Simulation summary

KSrAl$_7$Ge in No. 99 | PBE (remark: doubtful) | density of states N(E) averaged over approximately E$_F$ ± 0.2 eV: 0.300 states/eV per atom
La$_2$NiZnSb$_4$ in No. 115 | PW91 | density of states N(E) averaged over approximately E$_F$ ± 0.2 eV: 0.324 states/eV per atom
δ-niobium nitride, at p = 8 GPa | r²SCAN | density of states N(E) averaged over approximately E$_F$ ± 0.2 eV: 0.423 states/eV per atom | average electron speed at the Fermi level: 9.007 10⁵ m/s
Pd$_5$NiGe$_3$ in No. 38, uniaxial [010] strain of +3.6%, laterally clamped | PBEsol | density of states N(E) averaged over approximately E$_F$ ± 0.2 eV: 0.245 states/eV per atom | total energy per atom referenced to zero strain: 13.72 meV per atom | uniaxial stress (tension positive): 8.215 GPa
platinum monogermanide in No. 119 | r²SCAN | density of states N(E) averaged over approximately E$_F$ ± 0.2 eV: 0.489 states/eV per atom
Ir$_3$NiSi$_4$ in No. 6 | PBEsol | density of states N(E) averaged over approximately E$_F$ ± 0.2 eV: 0.247 states/eV per atom
antimony tetroxide in No. 136, using the BiO$_2$ cell parameters | PBEsol | density of states N(E) averaged over approximately E$_F$ ± 0.2 eV: 0.355 states/eV per atom
AlW$_2$Mo$_3$ in No. 6, ε$_{biax}$ = +1% in the (100) plane | r²SCAN | density of states N(E) averaged over approximately E$_F$ ± 0.2 eV: 0.520 states/eV per atom | total energy per atom referenced to zero strain: 4.332 meV per atom | average in-plane normal stress (+ tensile, − compressive): 4.504 GPa
InGa3N3As in P3m1, +1.2% uniaxial strain along [0001] | MS2 | density of states N(E) averaged over approximately E$_F$ ± 0.2 eV: 0.115 states/eV per atom
InGaNSb in Cm | LDA | density of states N(E) averaged over approximately E$_F$ ± 0.2 eV: 0.241 states/eV per atom
L10 NiCu, (100) in-plane biaxial strain of +4.5%, no out-of-plane cell relaxation | LDA (remark: doubtful) | density of states N(E) averaged over approximately E$_F$ ± 0.2 eV: 1.175 states/eV per atom
HfVO$_4$ in No. 119 | LDA | density of states N(E) averaged over approximately E$_F$ ± 0.2 eV: 0.553 states/eV per atom | near-E$_F$ spin polarization: 86.57 % | maximum site-projected spin moment: 0.843 μ_B
Ta$_2$W$_3$CN$_4$ in No. 8 | PBEsol | density of states N(E) averaged over approximately E$_F$ ± 0.2 eV: 0.348 states/eV per atom
IrSn$_2$ in No. 225, at p = 4 GPa | PBEsol | density of states N(E) averaged over approximately E$_F$ ± 0.2 eV: 0.402 states/eV per atom | average electron speed at the Fermi level: 7.973 10⁵ m/s
B2 nickel monoaluminide in No. 221, using the IrAl cell parameters | PBEsol | density of states N(E) averaged over approximately E$_F$ ± 0.2 eV: 0.468 states/eV per atom | average electron speed at the Fermi level: 6.564 10⁵ m/s | isotropic shear modulus μ (Hill approximation): 50.28 GPa | VRH-averaged elastic modulus E: 127.8 GPa | second-order elastic constant C$_{11}$: 127.0 GPa | second-order elastic constant C$_{12}$: 76.11 GPa [measured: unstrained NiAl (B2, Pm-3m): shear modulus = 71.5 GPa (298 K); unstrained NiAl (Pm-3m): Young's modulus = 188 GPa (polycrystal, 298 K), C11 = 212 GPa, C12 = 137 GPa]
Mo$_3$Ir in No. 223, ε$_{biax}$ = -1.2% in the (001) plane | PBEsol | density of states N(E) averaged over approximately E$_F$ ± 0.2 eV: 1.141 states/eV per atom | total energy per atom referenced to zero strain: 8.413 meV per atom | average in-plane normal stress (+ tensile, − compressive): -7.633 GPa